First-principles data

[SCAN] half-Heusler LuPtBi: density of electronic states g(E) within roughly 0.2 eV on either side of the Fermi level = 0.058 states/eV per atom
[LDA] BiTaS₄ (P6̄m2, no. 187): density of electronic states g(E) within roughly 0.2 eV on either side of the Fermi level = 0.753 states/eV per atom
[LDA] MnP-type NiSi (Pnma), -3% biaxial strain in the (001) plane: density of electronic states g(E) within roughly 0.2 eV on either side of the Fermi level = 0.285 states/eV per atom, average in-plane stress (tensile positive) = -11.17 GPa
[GGA-PBEsol] PdNi6Al (P4/mmm): density of electronic states g(E) within roughly 0.2 eV on either side of the Fermi level = 1.291 states/eV per atom, spin polarisation near the Fermi level = -58.02 %, largest single-site spin moment (m_max) = 0.502 μB
[revPBE] HfSc3N4 (Pm-3m), +3% uniaxial strain along [001], other dimensions held: density of electronic states g(E) within roughly 0.2 eV on either side of the Fermi level = 0.154 states/eV per atom, strain energy = 11.61 meV atom⁻¹, tension-positive uniaxial stress = 10.35 GPa
[PW91] Co (Fm3̄m, no. 225), -1.5% uniaxial strain along [110], other dimensions held: density of electronic states g(E) within roughly 0.2 eV on either side of the Fermi level = 1.114 states/eV per atom, Fermi-surface average of vF = 3.818 10⁵ m/s, spin polarisation near the Fermi level = -73.15 %, largest single-site spin moment (m_max) = 1.663 μB [measured: Co (cubic close-packed (fcc), nanocrystalline, Fm-3m): ordered moment = 1.8 μB (film, 21.6 nm, for Co, 300 K, SQUID magnetometry)]
[WC] K₂TaNbSe₆ (P4/mmm, no. 123): density of electronic states g(E) within roughly 0.2 eV on either side of the Fermi level = 0.443 states/eV per atom
[r²SCAN] rock-salt NbN: density of electronic states g(E) within roughly 0.2 eV on either side of the Fermi level = 0.472 states/eV per atom, Fermi-surface average of vF = 8.645 10⁵ m/s
[r²SCAN] Fe4CoNi3 (I4/mmm), +3% uniaxial strain along [001]: density of electronic states g(E) within roughly 0.2 eV on either side of the Fermi level = 0.700 states/eV per atom, spin polarisation near the Fermi level = -63.26 %, largest single-site spin moment (m_max) = 2.801 μB
[GGA-PBEsol] Au3Ag3Sn2 (P-6m2): density of electronic states g(E) within roughly 0.2 eV on either side of the Fermi level = 0.264 states/eV per atom
[GGA-PBEsol] ordered WGe₀.₅Si₁.₅ (Amm2, no. 38), +0.8% biaxial strain in the (001) plane: density of electronic states g(E) within roughly 0.2 eV on either side of the Fermi level = 0.111 states/eV per atom, strain energy = 2.606 meV atom⁻¹, average in-plane stress (tensile positive) = 3.905 GPa
[GGA-PBEsol] KLuIrO₄ (I4mm, no. 107): density of electronic states g(E) within roughly 0.2 eV on either side of the Fermi level = 0.626 states/eV per atom
[GGA-PBE] TiOCl, sheet, -2.4% biaxial strain in its plane: density of electronic states g(E) within roughly 0.2 eV on either side of the Fermi level = 0.474 states/eV per atom
[LDA] ZrNbO₄ (P4̄m2, no. 115): density of electronic states g(E) within roughly 0.2 eV on either side of the Fermi level = 0.637 states/eV per atom
[LDA] ordered InSe₀.₇₅S₀.₂₅ (Pm3̄m, no. 221), +3% uniaxial strain along [111], other dimensions held: density of electronic states g(E) within roughly 0.2 eV on either side of the Fermi level = 0.517 states/eV per atom, tension-positive uniaxial stress = 2.392 GPa
[GGA-PBE] Zr2CS MAX phase (P63/mmc), +2.4% biaxial strain in the (11-20) plane: density of electronic states g(E) within roughly 0.2 eV on either side of the Fermi level = 0.208 states/eV per atom
[GGA-PBE] InB₂P₂As (I4̄m2, no. 119) (remark: doubtful): density of electronic states g(E) within roughly 0.2 eV on either side of the Fermi level = 0.027 states/eV per atom
[r²SCAN] FeO (Fm-3m), +2.4% biaxial strain in the (111) plane, other dimensions held: density of electronic states g(E) within roughly 0.2 eV on either side of the Fermi level = 0.662 states/eV per atom, Fermi-surface average of vF = 2.971 10⁵ m/s, spin polarisation near the Fermi level = -99.42 %, largest single-site spin moment (m_max) = 3.687 μB, strain energy = 14.61 meV atom⁻¹, average in-plane stress (tensile positive) = 9.811 GPa [measured: FeO (Fm-3m): ordered moment = 4.03 μB (for Fe, for the composition Fe₀.₉₉O, at 8 K, by neutron diffraction, on a powder)]
[r2SCAN+rVV10] Co₂Pd (I4/mmm, no. 139): density of electronic states g(E) within roughly 0.2 eV on either side of the Fermi level = 0.776 states/eV per atom, Fermi-surface average of vF = 4.152 10⁵ m/s, spin polarisation near the Fermi level = -61.41 %, largest single-site spin moment (m_max) = 1.995 μB
[GGA-PBEsol] SiPdGe (P4/nmm): density of electronic states g(E) within roughly 0.2 eV on either side of the Fermi level = 0.470 states/eV per atom
[GGA-PBEsol] PtCuGa2 (P4/mmm): density of electronic states g(E) within roughly 0.2 eV on either side of the Fermi level = 0.307 states/eV per atom, Fermi-surface average of vF = 7.935 10⁵ m/s
[GGA-PBEsol] ScVMo₂ (P2/m, no. 10): density of electronic states g(E) within roughly 0.2 eV on either side of the Fermi level = 1.003 states/eV per atom, Fermi-surface average of vF = 3.812 10⁵ m/s
[revPBE] TiNbGe₂Si₂ (F222, no. 22), -2% uniaxial strain along [010]: density of electronic states g(E) within roughly 0.2 eV on either side of the Fermi level = 0.263 states/eV per atom
[GGA-PBEsol] CsCl-type CoFe, +2% biaxial strain in the (001) plane: density of electronic states g(E) within roughly 0.2 eV on either side of the Fermi level = 0.717 states/eV per atom, Fermi-surface average of vF = 3.810 10⁵ m/s, spin polarisation near the Fermi level = -56.01 %, largest single-site spin moment (m_max) = 2.750 μB, strain energy = 7.826 meV atom⁻¹, average in-plane stress (tensile positive) = 5.892 GPa [measured: unstrained CoFe (Pm-3m): ordered moment = 2.9 μB (for Fe)]